Calculated properties

At the HSE06 level, LaLuCo2Si2 (Imma) (under uniaxial strain of -1.2% in the [100] direction) (remark: doubtful) shows a calculated lowest direct band-gap energy E_dir of 0.517 eV.
According to HISS, MgSiN2 (I-42d) (at 15 GPa) has a calculated lowest direct band-gap energy E_dir of 5.691 eV. When MgSiN2 (Pna21) is measured, the smallest direct gap is 6.35 eV (film, optical transmittance).
At the LAK level, In2Ga3AlP6 (P-4m2) shows a calculated lowest direct band-gap energy E_dir of 2.059 eV.
At the HSE06 level, SrCdBiF (P4/nmm) (-2% uniaxial strain along [110]) shows a calculated lowest direct band-gap energy E_dir of 0.877 eV, a strain energy per atom of 1.397 meV atom⁻¹ and a uniaxial stress σ (positive in tension) of -0.908 GPa.
According to HSE06, alpha-AgGaO2 has a calculated lowest direct band-gap energy E_dir of 3.419 eV. In the lab, AgGaO2 (β, Pna21) shows a band gap of 2.1 eV.
At the DD-PBE0 level, PbTi4O9 (C2) (in the PbGe4O9 lattice) shows a calculated lowest direct band-gap energy E_dir of 4.604 eV.
At the r2SCAN level, BaSr2Mg2O5 (C2/m) shows a calculated lowest direct band-gap energy E_dir of 3.741 eV.
At the B3PW91 level, NaLi2Bi (R3m) shows a calculated lowest direct band-gap energy E_dir of 0.903 eV.
According to HSE06, Ba3Sr3Te2Se4 (C2) has a calculated lowest direct band-gap energy E_dir of 2.889 eV.
According to r2SCAN, ordered In0.25Ga0.75Te0.5S0.5 (P3m1) (pressurized to 6 GPa) has a calculated lowest direct band-gap energy E_dir of 0.357 eV.
At the r2SCAN+SOC level, K3Sc2AlSb3H3 (R3) shows a calculated lowest direct band-gap energy E_dir of 1.726 eV.
According to PBEsol, SrMgZn2F8 (Cmmm) (+0.8% biaxial strain in the (001) plane) has a calculated lowest direct band-gap energy E_dir of 4.779 eV.
According to r2SCAN, CdPO2Cl (P2_1/m) has a calculated lowest direct band-gap energy E_dir of 2.545 eV.
At the GW (G0W0@r2SCAN) level, NaScRuH6 (F-43m) (on the lattice of NaYRuH6) shows a calculated lowest direct band-gap energy E_dir of 3.528 eV.
At the HSE06 level, CuPt-ordered In0.5Al0.5P (pressurized to 2 GPa) shows a calculated lowest direct band-gap energy E_dir of 2.580 eV. As measured, In0.5Al0.5P (alloy, F-43m) has a smallest direct gap of 2.61 eV (film, 6e+17 carriers per cm³, p-type cladding layer in laser structure, photoreflectance).
According to HSE06, Mg2GeO4 (Imma) (pressurized to 4 GPa) has a calculated lowest direct band-gap energy E_dir of 5.019 eV. In experiments on Mg2GeO4 (spinel, Fd-3m), the optical gap is 5.1 eV (film, spectroscopic ellipsometry).